Experimentally, WCl4 (C2/m) has a density of 4.624 g/cm³ (298 K).
Task: estimate the HSEsol result for WCl₄ (C2/m, No. 12).
Answer: computed Eg (direct) 1.34 eV and density 4.30 g cm⁻³

In experiments on RbF (rock salt, Fm-3m), the band gap is 10.3 eV (mostly low-temperature values).
Q: What does hybrid DFT (HSE06) give for RbF (Amm2, No. 38)?
A: The computed Eg (direct) is 7.84 eV.

When TlF3 (orthorhombic, Pnma) is measured, the density is 8.65 g/cm³.
Q: What does hybrid DFT (HSE06) give for TlF₃ (P6₃/m, No. 176)?
A: The computed Eg (direct) is 3.73 eV, the density is 8.30 g cm⁻³ and the formation energy ΔEcp relative to the most competing phases is 64 meV/atom.

Q: What does HSEsol give for AgBr₂ (R3̄m, No. 166)?
A: The computed Eg (direct) is 2.08 eV, the density is 4.19 g cm⁻³ and the formation energy ΔEcp relative to the most competing phases is 43 meV/atom.

Q: What does HSE06+D3 give for SO3I2Cl (P-1)?
A: The computed Eg (direct) is 1.47 eV, the density is 3.81 g cm⁻³ and the formation energy ΔEcp relative to the most competing phases is 47 meV/atom.

Q: What does hybrid DFT (HSE06) give for Ag2TeS3 (P63cm)?
A: The computed Eg (direct) is 1.90 eV.

In experiments on V2O5 (Pmmn), the smallest direct gap is 2.3 eV (powder, diffuse reflectance).
Q: What does r²SCAN+rVV10 give for α-V2O5 (Pmmn)?
A: The computed Eg (direct) is 2.37 eV.

Q: What does hybrid DFT (HSE06) give for Lu2S3 (R-3c)?
A: The computed Eg (direct) is 3.85 eV.